[PBEsol] tantalum tin arsenide Ta6Sn2As (space group P-62m, no. 189): atomic volume = 18.0 Å3/atom
[vdW-DF-C09] CsNbS2 (space group P-6m2): atomic volume = 21.7 Å3/atom
[SevenNet-l3i5 (machine-learned potential)] Sn3GeSi10 (space group R3m, no. 160): atomic volume = 23.6 Å3/atom
[MEAM (force field)] intermetallic Cr6FeNi5 (space group Immm, no. 71): atomic volume = 11.5 Å3/atom
[SevenNet-l3i5 (machine-learned potential)] intermetallic Sc2MnCuAl4 (space group Amm2, no. 38): atomic volume = 16.4 Å3/atom
[r²SCAN] zinc diarsenide (ZnAs2) (space group Pa-3, no. 205): atomic volume = 19.7 Å3/atom; vs measured: ZnAs2 (P21/c): volume = 23.29 Å³/atom (diffraction)
[r²SCAN] ordered Cd0.8Hg0.2Se (space group I4/mmm, no. 139): atomic volume = 23.2 Å3/atom
[BEEF-vdW] intermetallic Hf4ZnIn3 (space group I4/mmm, no. 139): atomic volume = 21.0 Å3/atom
[PBEsol] TiRu2MoN4 (space group P-3m1): atomic volume = 9.7 Å3/atom
[rVV10] carbon ditelluride (CTe2) (space group Cmce, no. 64): atomic volume = 33.1 Å3/atom
[r²SCAN] In3BN2P2 (space group P3m1, no. 156): atomic volume = 17.1 Å3/atom
[PBEsol] Ag2GeS3 (space group Cc, no. 9): atomic volume = 21.6 Å3/atom; vs measured: Ag2GeS3 (Cmc21): volume = 22.06 Å³/atom (diffraction)
[HSE06+D3(BJ)] tetraphosphorus nonasulfide (P4S9) (space group P21/c, no. 14), uniaxially strained by +1% along [100]: atomic volume = 23.8 Å3/atom; vs measured: unstrained P4S9 (P21/c): volume = 25.03 Å³/atom (diffraction)
[PBEsol] Mn3Sn (space group P63/mmc), at 4 GPa: atomic volume = 13.0 Å3/atom
[r²SCAN] K2MgZrSe3S (space group C2/m, no. 12), ordered C2/m structure with 44% unlike-atom pairs: atomic volume = 25.5 Å3/atom
[LDA] Cu3AsS4 (space group Pc): atomic volume = 17.1 Å3/atom; vs measured: Cu3AsS4 (Pmn21): volume = 18.37 Å³/atom (diffraction)
[r²SCAN] Au2Co2TeO6 (space group C2/m, no. 12): atomic volume = 13.9 Å3/atom
[PBEsol] intermetallic FeCo2Pt3 (space group Cm, no. 8): atomic volume = 13.2 Å3/atom
[r²SCAN] Ga7AlAs2Sb6 (space group Pm, no. 6), (001) biaxial strain, ε = +1.6%: atomic volume = 27.8 Å3/atom
[PET-MAD-S 1.6 (machine-learned potential)] intermetallic Ba2Sr2Zn (space group I4/mmm, no. 139), uniaxially strained by +1.5% along [100]: atomic volume = 48.6 Å3/atom
[r²SCAN] ordered Mg0.2Cd0.8Te (space group R3m, no. 160): atomic volume = 35.0 Å3/atom
[PBEsol] In7Pb5 (space group Pmm2): atomic volume = 27.7 Å3/atom
[HSE06] KTlInTiCl6 (space group R3, no. 146), (11-20) biaxial strain, ε = +1%: atomic volume = 31.3 Å3/atom
[PBEsol] cesium europium telluride CsEuTe2 (space group P63/mmc, no. 194), uniaxially strained by -2.4% along [0001]: atomic volume = 39.8 Å3/atom